First-principles data

PBEsol gives the (110) surface of Sr in Im-3m (16.5 Å film) a work function of 2.55 eV. In experiments on Sr (Fm-3m), the work function is 2.59 eV (experimental value quoted from Michaelson's 1977 compilation). PBEsol predicts that the (110) face of TiN (13.5 Å thick film) has a work function of 3.21 eV. In experiments on TiN (Fm-3m), the work function is 3.75 eV. LDA predicts that a sheet of FeSe in P4/nmm, tetragonal (1L) (remark: doubtful) has a work function of 4.59 eV. Experimentally, FeSe (P4/nmm) has a work function of 5.05 eV (on the (001) face, by laser photoemission, on a cleaved crystal). BLYP gives the (100) face of TiNbO4 in I-4m2, tetragonal (7.8 Å thick film) a work function of 3.49 eV. PBE predicts that the (100) face of TiCoSi in Pnma, orthorhombic (12.2 Å thick film) has a work function of 4.80 eV. r2SCAN predicts that the (0001) face of 2H-Ag (12.0 Å thick film) has a work function of 4.39 eV. When Ag (Fm-3m) is measured, the work function is 4.6 eV. PBE gives a (001) film of PdAl (slab thickness of about 7 Å) a work function of 4.43 eV. PBEsol gives a sheet of ordered HfSTe0.75Se0.25 (remark: doubtful) a work function of 4.85 eV. LDA gives the (110) surface of AgCuAl2 in P4mm (6.0 Å film) a work function of 4.60 eV. AM05 gives the (101) face of TaP4 in P4/mmm, tetragonal (8.1 Å thick film) a work function of 4.50 eV. r2SCAN predicts that the (001) face of Nb5Te4 in I4/m, tetragonal (5.4 Å thick film) has a work function of 4.08 eV. PBE gives the (100) face of ordered RuGe0.5Si0.5 in P21, monoclinic (9.5 Å thick film) a work function of 4.61 eV. PBE gives the (010) face of PtNiGeSi in P21/m, monoclinic (3.6 Å thick film) a work function of 4.51 eV. rev-vdW-DF2 predicts that a sheet of TiPtSe3Te in Pm, monoclinic (1L) (remark: doubtful) has a work function of 4.99 eV. BLYP predicts that the (110) surface of L10 FePd in P4/mmm (5.7 Å film) has a work function of 4.12 eV. r2SCAN predicts that the (10-10) surface of HfZr2CN2 in P-3m1 (8.4 Å film) has a work function of 3.63 eV. PBE gives a (100) film of ordered Hf0.5Zr0.5Si (roughly 11 angstroms thick, using the ordered phase's crystallographic axes, outermost zirconium atoms replaced by titanium) a work function of 3.99 eV. PBE predicts that the (010) surface of TaWMo in Fmm2 (6.9 Å film) has a work function of 4.76 eV. PBE predicts that the (0001) surface of hcp Ru in P63/mmc (4.3 Å film) has a work function of 5.01 eV. As measured, it has a work function of 5.4 eV (hcp, single crystal, (0001) face). r2SCAN+SOC gives the (010) surface of NbWCN in Cm (8.7 Å film) a work function of 4.29 eV. PBE gives the (11-20) surface of AgAl in P-6m2 (7.4 Å film) a work function of 4.19 eV. r2SCAN predicts that a neutral P-on-Te antisite in a sheet of FePTe3 (30-atom cell) has a work function of 4.52 eV. AM05 gives a (010) film of TiSi2 (approximately 8 Å thick, with Al on the outermost Si sites) a work function of 4.31 eV. PBE gives the (11-20) face of Ge5Si2C3 in R3m, rhombohedral (3.5 Å thick film) a work function of 4.69 eV.